Computed values

Cd2AsCl (space group R3m, no. 160), (11-20)-oriented surface, 8.8 Å thick by HSE06 → theoretical smallest direct gap 1.571 eV
diamond-cubic Ge (space group Fd-3m), (111) surface, 16.6 Å film, hydrogen-capped by r²SCAN → theoretical smallest direct gap 0.423 eV
SiWO4 (space group Cmmm, no. 65), (100)-oriented surface, 6.4 Å thick by r²SCAN → theoretical smallest direct gap 0.498 eV
ordered In0.5Ga0.5Se (space group P3m1, no. 156) by HSE06@PBE → theoretical smallest direct gap 0.988 eV
BiSbS3 (space group P21/m), sheet, 2 layers by optB88-vdW → theoretical smallest direct gap 0.757 eV
theta-Al2O3, (001)-oriented surface, 11.0 Å thick by BLYP → theoretical smallest direct gap 2.783 eV; vs expt.: bulk Al2O3 (α (sapphire), R-3c): band gap = 8.8 eV
indium aluminum antimonide (InAl2Sb3) (space group P3m1, no. 156), (11-20)-oriented surface, 4.4 Å thick by PBEsol → theoretical smallest direct gap 1.379 eV
alpha-Li3Sb by PBE0@PBE → theoretical smallest direct gap 3.079 eV; vs expt.: Li3Sb (Fm-3m): smallest direct gap = 3.1 eV (film, optical)
alpha-quartz SiO2, (0001)-oriented surface, 5.5 Å thick by HSEsol → theoretical smallest direct gap 5.224 eV; vs expt.: bulk SiO2 (P42/mnm): optical gap = 8.75 eV (single crystal, 290 K, optical absorption threshold)
orthorhombic MgGeN2, (100)-oriented surface, 5.5 Å thick by PBEsol → theoretical smallest direct gap 1.627 eV; vs expt.: MgGeN2 (Pna21): band gap = 4.28 eV (film, optical transmittance)
titanium tin sulfide (TiSn2S6) (space group C2/m, no. 12) by GLLB-SC → theoretical smallest direct gap 1.193 eV
yttrium aluminum indium nitride (YAlInN3) (space group P3m1, no. 156) by rVV10 → theoretical smallest direct gap 2.006 eV
ZrS2 (space group P63mc), sheet, 2 layers by HSE06@PBE → theoretical smallest direct gap 2.820 eV
ordered SrHf0.5Zr0.5O3 (space group I4/m, no. 87) by HSE06 → theoretical smallest direct gap 5.585 eV
antifluorite Mg2Ge, (111)-oriented surface, 7.3 Å thick by HSE06@PBE → theoretical smallest direct gap 1.320 eV; vs expt.: bulk Mg2Ge (fluorite, Fm-3m): smallest direct gap = 1.6 eV (Γ15 to Γ1 transition, from optical spectra)
ordered Cd0.5Hg0.5S0.5Se0.5 (space group R3m, no. 160), (11-20)-oriented surface, 4.3 Å thick by HSE06 → theoretical smallest direct gap 2.418 eV